Computed values

[PBE] Ge2SSe [No. 166]: K_0 = 61 GPa
[PBE+D3(BJ)] Janus SnSSe [P3m1]: K_0 = 36 GPa
[MACE-MPA-0 (machine-learned potential)] RuIr3GeSi3 [R3]: K_0 = 297 GPa
[Stillinger-Weber (force field)] diamond cubic elemental silicon [No. 227]: K_0 = 101 GPa; vs measured: bulk modulus = 99 GPa (diamond)
[SevenNet-l3i5 (machine-learned potential)] Be [P63/mmc]: K_0 = 135 GPa; vs measured: bulk modulus = 114.3 GPa (single crystal, 300 K, Reuss value from measured single-crystal elastic constants)
[PBE+D3(BJ)] indium(II) sulfide (InS) [No. 194]: K_0 = 31 GPa
[PBE] SrLi4Te2Br2 [No. 123]: K_0 = 19 GPa
[PET-OMat-S (machine-learned potential)] CrMo3N2 [C2/m]: K_0 = 261 GPa
[SevenNet-l3i5 (machine-learned potential)] CaFCl [P4/nmm]: K_0 = 45 GPa
[ADP (force field)] CuTa [No. 12] (remark: doubtful: it relaxed to a cell whose proportions differ from the given one's by over 8%): K_0 = 209 GPa
[Stillinger-Weber (force field)] Zn2CdS3 [No. 156]: K_0 = 82 GPa
[PET-OMAD-S (machine-learned potential)] GaAlN2 [R3m], on the lattice of InAlN2: K_0 = 87 GPa
[PBE] θ-tantalum(III) nitride: K_0 = 340 GPa; vs measured: bulk modulus = 369 GPa (powder, synchrotron XRD in a diamond anvil cell to 41 GPa)
[PET-OMat-S (machine-learned potential)] Sn2Ti4CN [No. 164]: K_0 = 132 GPa
[LAK] FeSi [Pm-3m]: K_0 = 264 GPa; vs measured: bulk modulus = 225 GPa (powder, experimental equation of state to 67 GPa)
[SevenNet-l3i5 (machine-learned potential)] PbSiGe2 [No. 115], with the lattice vectors of SnSiGe2: K_0 = 82 GPa